Simulation summary

ordered ScSb₀.₂As₀.₈ (Immm) | optB86b-vdW | mean density of states in a window of roughly ±0.2 eV centred on E_F: 0.159 states/eV per atom
Ra₄AsP₃H₄ (R3m) | PBEsol+SOC (remark: doubtful: it includes the strain energy of another functional's geometry) | mixing enthalpy with respect to R3m RaAsH and R3m RaPH: 1.964 meV per atom
h-MgO (P6₃/mmc) | mBJ | calculated E_gap: 5.75 eV; vs expt.: MgO (rocksalt, Fm-3m): band gap 7.5 eV (direct)
ordered Sc₀.₇₅Al₀.₂₅N (C2/m) | B3LYP | calculated lowest direct bandgap: 2.872 eV
CsKOsO₄ (I-4) | HSE | calculated E_gap: 2.75 eV
NaIn₂I₂Cl (C2/c) | GGA-PBEsol | reciprocal of the direction-averaged inverse hole effective mass: 0.527 m₀ | shear modulus (VRH average): 7.42 GPa | Young's modulus (Voigt–Reuss–Hill average): 19.66 GPa | max. Γ phonon freq. (computed cell): 203.3 1/cm | Poisson's ratio (Voigt–Reuss–Hill average): 0.324 | polycrystalline longitudinal sound velocity: 2.466 km s⁻¹
NaIn₂GaCl₄ (P2/m) | GGA-PBEsol | conduction-band effective mass: 0.29 m₀
TlGeGaF₆ (P3) | GGA-PBEsol | calculated E_gap: 4.31 eV
Zr2MoAu (P4/mmm) | GGA-PBEsol | c13: 121.6 GPa | c33: 190.7 GPa | c44: 36.52 GPa | Poisson's ratio (Voigt–Reuss–Hill average): 0.381 | polycrystalline longitudinal sound velocity: 4.435 km s⁻¹ | S-wave velocity of the polycrystalline material: 1.948 km s⁻¹
Ir₅Ni (P4/mmm), +1% (110) biaxial strain | vdW-DF | mean density of states in a window of roughly ±0.2 eV centred on E_F: 1.231 states/eV per atom | ΔE vs. the undeformed cell: 3.900 meV per atom | mean biaxial stress (tension positive): 4.305 GPa
CuGaC₄N₄ (P-43m), under uniaxial strain of +0.75% in the [111] direction | GGA-PBEsol (remark: without LO-TO splitting) | highest-frequency Γ mode without LO–TO splitting: 2237 1/cm
In3GaTe2SeS (Cm), +2.25% shear strain between [001] and [010] | HSE06+D3(BJ) | lowest ω_opt(Γ) (< 0 if imaginary): 39.99 1/cm
WGe₂ (I4/mmm), under uniaxial strain of +0.5% in the [110] direction | HSE | calculated E_gap: 0.00 eV
ScVO₃ (R3c) | BLYP | mean density of states in a window of roughly ±0.4 eV centred on E_F: 0.489 states/eV per atom | spin polarisation near the Fermi level: 99.55 % | maximum site-projected spin moment: 1.751 μB
full-Heusler MnRh₂Sb (Fm-3m) | optB86b-vdW | net magnetization: 1.18 μB per atom
Pd₃PtAg₂S₆ (P-3m1), P = 4 GPa | GGA-PBEsol | lowest ω_opt(Γ) (< 0 if imaginary): 69.64 1/cm
SrTa2S4O2 (C2) | HSE | reciprocal of the direction-averaged inverse hole effective mass: 1.022 m₀
SiC (C2/m), -3.6% uniaxial strain along [100] | LDA (remark: without LO-TO splitting) | highest-frequency Γ mode without LO–TO splitting: 1075 1/cm; vs expt.: unstrained SiC (3-layer polytype, F-43m): highest zone-centre phonon 795 cm⁻¹ (Raman)
VFeSb (P6₃/mmc), under uniaxial strain of +3% in the [1-100] direction | WC | mean density of states in a window of roughly ±0.2 eV centred on E_F: 1.386 states/eV per atom
B₂AsN (P-4m2), P = 8 GPa | PET-OMat-S (machine-learned potential) | lowest ω_opt(Γ) (< 0 if imaginary): 296.6 1/cm
LaPd₂Al (Pmmn), lattice fixed to that of SrPd₂Al | r²SCAN | room-temperature resistivity: 38.0 uOhm cm
PNO (P32) | GGA-PBEsol | lowest ω_opt(Γ) (< 0 if imaginary): 155.3 1/cm | mean phonon thermal conductivity κ_ph at a temperature of 300 K: 12.99 W/(m·K) | basal-plane (⊥ c) lattice thermal conductivity at T = 300 K: 9.609 W/(m·K) | c-axis lattice thermal conductivity at 300 K: 19.76 W/(m·K) | mean phonon thermal conductivity κ_ph at 300 K, excluding phonon-isotope scattering: 13.00 W/(m·K)
ordered InP₀.₄As₀.₆ (C2) | GGA-PBEsol | lowest ω_opt(Γ) (< 0 if imaginary): 60.92 1/cm
HfRuN (P4/nmm) | r²SCAN | average volume per atom: 12.5 Å^3/atom